Calculated properties

According to DFT-PBEsol, ThCr2Si2-type Rh$_{2}$BaAs$_{2}$ has an atomic volume of 21 Å^3/atom. According to DFT-PBEsol, GaBAs$_{2}$ [R3m, no. 160] has an atomic volume of 18 Å^3/atom. According to DFT-PBE, AlNiY [P-62m, no. 189] has an atomic volume of 18 Å^3/atom. According to PET-OMat-S (machine-learned potential), orthorhombic RhGe has an atomic volume of 16 Å^3/atom. Experimentally, it has a volume of 15.01 Å³/atom (diffraction).